Simulation summary

orthorhombic Cu2Pt2Ru3IrO16 (#44) / DFT-r2SCAN (remark: the magnetic order is undecided) / maximum local magnetic moment 0.75 μB / saturation magnetic polarisation Js 0.06 T / magnitude of the spin polarisation of the Fermi-level density of states 9 % / energy by which FM order is favored over the best competing order -23.8 meV per magnetic atom
Mn2Co3Ga (P-3m1) / DFT-r2SCAN / maximum local magnetic moment 3.33 μB / saturation magnetic polarisation Js 0.71 T / magnitude of the spin polarisation of the Fermi-level density of states 36 % / energy by which FM order is favored over the best competing order -7 meV per magnetic atom
Mn2SbTe (P-6m2) / DFT-r2SCAN (remark: the magnetic order is undecided) / maximum local magnetic moment 4.21 μB / saturation magnetic polarisation Js 0.00 T / magnitude of the spin polarisation of the Fermi-level density of states 0.00 % / energy by which FM order is favored over the best competing order -2 meV per magnetic atom
trigonal Ni6V2O9 (#162) / PBE0 (remark: the magnetic order is undecided) / maximum local magnetic moment 1.68 μB / saturation magnetic polarisation Js 0.29 T / energy by which FM order is favored over the best competing order -37 meV per magnetic atom
tetragonal ScCo2P2 (#139) / DFT-r2SCAN / maximum local magnetic moment 0.75 μB / saturation magnetic polarisation Js 0.00 T / magnitude of the spin polarisation of the Fermi-level density of states 0.00 % / energy by which FM order is favored over the best competing order -8 meV per magnetic atom
tetragonal Ba2CrS4 (#139) / DFT-r2SCAN / maximum local magnetic moment 2.51 μB / saturation magnetic polarisation Js 0.00 T / magnitude of the spin polarisation of the Fermi-level density of states 0.00 % / energy by which FM order is favored over the best competing order -6 meV per magnetic atom
cubic U3Ni3Sb4 (#220) / r²SCAN+rVV10 (remark: the magnetic order is undecided) / maximum local magnetic moment 2.04 μB / saturation magnetic polarisation Js 0.11 T / energy by which FM order is favored over the best competing order -4 meV per magnetic atom
monoclinic MgFeGe2O6 (#15) / r²SCAN+U / maximum local magnetic moment 3.46 μB / saturation magnetic polarisation Js 0.00 T / energy by which FM order is favored over the best competing order -2 meV per magnetic atom
hexagonal TiNbN2 (#194) / DFT-r2SCAN (remark: the magnetic order is undecided) / maximum local magnetic moment 0.23 μB / saturation magnetic polarisation Js 0.10 T / magnitude of the spin polarisation of the Fermi-level density of states 3 % / energy by which FM order is favored over the best competing order -1 meV per magnetic atom
Ba2Fe2O5 (Imma) / r²SCAN+U / maximum local magnetic moment 3.96 μB / saturation magnetic polarisation Js 0.00 T / energy by which FM order is favored over the best competing order -268 meV per magnetic atom; vs expt.: BaFeO2.5 (monoclinic vacancy-ordered perovskite, P21/c): ordered moment 3.8 μB (for Fe, 300 K, neutron powder diffraction)
triclinic Na7EuGa6AlGe5O24(BH4)2 (#1) / DFT-r2SCAN (remark: the magnetic order is undecided) / maximum local magnetic moment 6.68 μB / saturation magnetic polarisation Js 0.11 T / energy by which FM order is favored over the best competing order 0.0 meV per magnetic atom
Mg3Zr4Si2 (Amm2) / DFT-r2SCAN / maximum local magnetic moment 0.27 μB / saturation magnetic polarisation Js 0.00 T / magnitude of the spin polarisation of the Fermi-level density of states 0.00 % / energy by which FM order is favored over the best competing order -7 meV per magnetic atom